* LuY(BO3)2 (R-3): r2SCAN0 theoretical band gap 8.20 eV
* TiO2 (Pbca), temperature: 300: Boltzmann equation in PET-MAD, on a structure that the potential relaxed and DFT didn't share of the lattice thermal conductivity that is tunnelling between modes at 300 K by the Boltzmann equation in a learned potential 18.59 %, share of the heat-carrying phonons' scattering that is by four-phonon collisions at 300 K by the Boltzmann equation in a learned potential 7.7 %, free path beyond which half of the heat is carried at 300 K by the Boltzmann equation in a learned potential 18.8 nm, lattice thermal conductivity along a at 300 K by the Boltzmann equation in a learned potential 5.56 W/(m K), lattice thermal conductivity along b at 300 K by the Boltzmann equation in a learned potential 5.66 W/(m K), lattice thermal conductivity along c at 300 K by the Boltzmann equation in a learned potential 5.13 W/(m K); vs observed: TiO2 (phase not stated): thermal conductivity = 8.3 W/(m K) (in the basal plane, 250 K); TiO2 (rutile, P42/mnm): thermal conductivity = 0.12 W/(cm K) (along c, 288 K)
* cubic Laves phase TaCr$_{2}$, (331) surface plane, non-spin-polarized: r2SCAN+rVV10 surface energy 4.01 J/m2
* Rh$_{2}$GeO$_{5}$ (P-1): DFT-HSE06 net magnetic moment 0.00 μB/atom
* Tm$_{5}$Pb$_{3}$Ge (C2/m): isotropic Eliashberg theory in r2SCAN superconducting temperature by isotropic Eliashberg theory in r2SCAN 0.0 K
* LaZnGa$_{2}$AlP$_{4}$O (P6$_{3}$mc): DFT-PBEsol formation energy -1.03 eV/atom
* CdZnSi$_{2}$As$_{4}$ (I-4): r2SCAN+rVV10 net magnetic moment 0.00 μB/atom
* BeP$_{2}$ (C2/c): DFT-HSE06 volume 15.7 Å³/atom
* Cs$_{2}$TlCuVTe$_{4}$ (Pna2$_{1}$): DFT-r2SCAN formation energy -0.73 eV/atom
* Ba2HfNbO6 (Fm-3m, #225), (210) surface plane: r2SCAN+rVV10 work function 1.77 eV
* Hf(SeO$_{3}$)$_{2}$ (P-3): DFT-HSE06 theoretical band gap 5.20 eV
* Mg$_{4}$RhPd (P4/nbm): DFT-r2SCAN net magnetic moment 0.00 μB/atom
* SrYAlTiO6 (R3), (02-21) surface: DFT-r2SCAN surface energy 1.27 J/m2
* NiTa$_{2}$O$_{6}$ (P4$_{2}$/mnm): r2SCAN+U volume 11.3 Å³/atom; vs observed: volume = 11.33 Å³/atom (diffraction)
* AuSbTe (C2/c): DFT-HSE06 theoretical band gap 0.42 eV
* HgSnAs2 (I-42d): r2SCAN+rVV10 net magnetic moment 0.00 μB/atom
* Hf2CN (P4/mmm): DFT-r2SCAN density 13.23 g/cm³, energy above competing phases 11 meV/atom, cohesive energy 7.89 eV/atom, states at Fermi level 0.21 per eV per atom
* γ-Ni$_{2}$SiO$_{4}$, temperature: 300: Boltzmann equation in r2SCAN+U (remark: without scattering by spins) mean lattice thermal conductivity in r2SCAN+U at 300 K 28.2 W/(m K), lattice thermal conductivity in its worst direction at 300 K by the Boltzmann equation in r2SCAN+U 28.15 W/(m K), ratio of the best direction's lattice thermal conductivity to the worst's at 300 K by the Boltzmann equation in r2SCAN+U 1.00
* Bi$_{2}$SeS$_{2}$ (Pnma): r2SCAN+rVV10 shear modulus 12 GPa, Young's modulus 33 GPa
* TaW2Si6 (I4/mmm), (107) surface: DFT-r2SCAN work function 4.54 eV
* FeCo$_{3}$ (P4/mmm): DFT-r2SCAN shear modulus 109 GPa, Young's modulus 277 GPa
* CoZnIn$_{2}$ (P4$_{2}$/mnm): DFT-r2SCAN volume 18.6 Å³/atom
* Cs$_{6}$Cd$_{6}$Te$_{11}$ (P1): DFT-HSE06 theoretical band gap 1.01 eV
* orthorhombic PdSe2 (Pbca), gap: HSE06, wavelength: 273, period: 110, width: 33, height: 165: Meep, on r2SCAN with the gap of HSE06 wire-grid extinction ratio at 273 nm 26.3 dB, wire-grid transmittance at 273 nm 44 %